DFT results

Calculations on the (110) zircon-type ScAsO4 surface (4.8 Å thick layer) with r²SCAN yield a theoretical minimum direct energy gap of 3.994 eV. Calculations on the (010) MgCdHgTe3 surface (No. 8) (9.2 Å thick layer) with HSEsol yield a theoretical minimum direct energy gap of 2.119 eV. Calculations on the (110) Cd2OS surface (No. 122) (5.8 Å thick layer) with HSE yield a theoretical minimum direct energy gap of 2.363 eV. With GGA-PBEsol, we obtain for the (11-20) surface of AlBNP (P3m1) (7.9 Å film) a theoretical minimum direct energy gap of 1.701 eV. With HSE, we obtain for the (010) Hg3Zn2SeTe4 surface (No. 44) (8.9 Å thick layer) a theoretical minimum direct energy gap of 1.444 eV. With r²SCAN, we obtain for the (100) surface of AgAlO2 (Pna21) (10.7 Å film) a theoretical minimum direct energy gap of 1.353 eV. Calculations on the (010) surface of Hg2Zn2STe3 (Cm) (4.3 Å film) with HSE12 yield a theoretical minimum direct energy gap of 3.137 eV. With HSE12s, we obtain for the (100) surface of CsCu2Cl2I (P21/m) (7.1 Å film) a theoretical minimum direct energy gap of 3.792 eV. Calculations on the (010) surface of HgZnS2 (Pna21) (4.0 Å film) with HISS yield a theoretical minimum direct energy gap of 3.513 eV. With HSE06@PBE, we obtain for BiTeCl (No. 186) a theoretical minimum direct energy gap of 1.771 eV. As measured, it has a band gap of 0.77 eV (an absorption edge that doping may raise slightly, at 5 K, by infrared transmission, on thin flakes). Calculations on the (100) Pb2AuI7 surface (No. 2) (4.3 Å thick layer) with PBEsol+D3(BJ) yield a theoretical minimum direct energy gap of 0.752 eV. With vdW-DF2, we obtain for the (110) Sr2PtH6 surface (No. 64) (10.3 Å thick layer) a theoretical minimum direct energy gap of 1.960 eV. With N12-SX, we obtain for the (100) InGa3Al2P6 surface (No. 5) (11.7 Å thick layer) a theoretical minimum direct energy gap of 1.969 eV. With HSE, we obtain for the (100) Y5SbBi4 surface (No. 71) (4.4 Å thick layer) a theoretical minimum direct energy gap of 1.043 eV. Calculations on the (010) InAl2B2As5 surface (No. 8) (3.8 Å thick layer) with BEEF-vdW yield a theoretical minimum direct energy gap of 1.697 eV. With HSE, we obtain for the (110) AcSCl surface (No. 216) (17.2 Å thick layer) a theoretical minimum direct energy gap of 4.208 eV.